DFT results

Measurements on unstrained SnO (P4/nmm) find a smallest direct gap of 2.27 eV. Calculations on SnO (Pmn2₁) (+1.8% shear, axes [001] and [010]) with HSE06+D3(BJ) yield a theoretical lowest direct band-gap energy E_dir of 2.755 eV and a reciprocal of the direction-averaged inverse hole effective mass of 0.661 m₀.
With DD-r²SCANH, we obtain for As₂SeOBr₂ (Pm) a theoretical lowest direct band-gap energy E_dir of 2.459 eV.
Calculations on monoclinic AgCNS (uniaxially strained by +1.5% along [100]) with GW (G₀W₀@r²SCAN) yield a theoretical lowest direct band-gap energy E_dir of 4.131 eV.
With HSE06, we obtain for orthorhombic CaZrO₃ ((010)-plane biaxial strain: +2.4%) a theoretical lowest direct band-gap energy E_dir of 5.495 eV, an E(ε) − E(0) of 15.26 meV/atom and an average of the two in-plane principal stresses (tension taken as positive) of 7.941 GPa.
With SOGGA, we obtain for Li₂Al₂SiS₆ (Cc) (same cell size and shape as Li₂Ga₂SiS₆) a theoretical lowest direct band-gap energy E_dir of 2.860 eV.
Calculations on Sr3Pb5O8 (I4mm) with HSE06 yield a theoretical lowest direct band-gap energy E_dir of 3.056 eV and a median energy of optical excitations of 6.037 eV.
With B1WC, we obtain for Ag2PdF3Br (Amm2) a theoretical lowest direct band-gap energy E_dir of 2.006 eV.
With GLLB-SC, we obtain for CsRb2CdF5 (Immm) a theoretical lowest direct band-gap energy E_dir of 8.314 eV.
With HSE06+D3, we obtain for Ga₃AlSe₂S₂ (P3m1) (uniaxially strained by +2.4% along [1-100]) a theoretical lowest direct band-gap energy E_dir of 2.336 eV, a reciprocal of the direction-averaged inverse hole effective mass of 0.526 m₀, an E(ε) − E(0) of 3.941 meV/atom and an axial stress under uniaxial loading (tensile positive) of 2.301 GPa.
With r2SCAN, we obtain for PbZn₃Se₃Te (Imm2) a theoretical lowest direct band-gap energy E_dir of 1.276 eV.
With HSE06, we obtain for Na₂BePbP₂ (P3m1) ((0001)-plane biaxial strain: -2%) a theoretical lowest direct band-gap energy E_dir of 0.986 eV, an E(ε) − E(0) of 8.246 meV/atom and an average of the two in-plane principal stresses (tension taken as positive) of -2.996 GPa.
With PBE0, we obtain for cubic GeTe (Fm-3m) (remark: doubtful) a theoretical lowest direct band-gap energy E_dir of 1.070 eV.
As measured, N2 (Pa-3) has an optical gap of 8.5 eV (film, 6 K, VUV absorption). With GW (G₀W₀@HSE06), we obtain for alpha-N (Pa-3) (initial structure: P213) a theoretical lowest direct band-gap energy E_dir of 14.18 eV.
Calculations on spinel ZnGa2O4 (Fd-3m) (+1.6% uniaxial strain along [001]) with RS-DDH yield a theoretical lowest direct band-gap energy E_dir of 5.097 eV.
When Cs2AgBiBr6 (Fm-3m) is measured, the smallest direct gap is 2.5 eV (film, optical absorption). With HSE06@PBE, we obtain for Cs₂AgBiBr₆ double perovskite ((111)-plane biaxial strain: +1%) a theoretical lowest direct band-gap energy E_dir of 3.189 eV.
With HSE06, we obtain for Li₂MgSiS₄ (I-4) ((001)-plane biaxial strain: +1%) a theoretical lowest direct band-gap energy E_dir of 4.689 eV, an E(ε) − E(0) of 0.485 meV/atom and an average of the two in-plane principal stresses (tension taken as positive) of 0.406 GPa.
With HSE06, we obtain for Sr₄Zr₃O₁₀ (I4/mmm) (uniaxially strained by +2% along [100]) a theoretical lowest direct band-gap energy E_dir of 5.059 eV, an E(ε) − E(0) of 4.505 meV/atom and an axial stress under uniaxial loading (tensile positive) of 4.969 GPa.
Calculations on NaLa₂TaO₆ (P2₁/c) with HSE06 yield a theoretical lowest direct band-gap energy E_dir of 5.824 eV.
Calculations on Cd₆S₂Se₃Te (Pm) (uniaxially strained by +0.8% along [001]) with HSE06@PBE yield a theoretical lowest direct band-gap energy E_dir of 1.046 eV.
With HSE06, we obtain for K₅AgO₂Se (P4/mmm) (uniaxially strained by -1% along [001]) a theoretical lowest direct band-gap energy E_dir of 2.857 eV, a reciprocal of the direction-averaged inverse hole effective mass of 1.903 m₀, an E(ε) − E(0) of 0.459 meV/atom and an axial stress under uniaxial loading (tensile positive) of -0.519 GPa.
With LAK, we obtain for double perovskite Sr₂AlNbO₆ a theoretical lowest direct band-gap energy E_dir of 3.716 eV.
With r2SCAN, we obtain for SnGeSc₄Te₈ (R3m) a theoretical lowest direct band-gap energy E_dir of 0.877 eV.
Calculations on TeAsI (P2₁/m) with GLLB-SC yield a theoretical lowest direct band-gap energy E_dir of 1.466 eV.
Calculations on SrPb₅Te₆ (C2/m) with HSE06 yield a theoretical lowest direct band-gap energy E_dir of 1.570 eV and a reciprocal of the direction-averaged inverse hole effective mass of 0.219 m₀.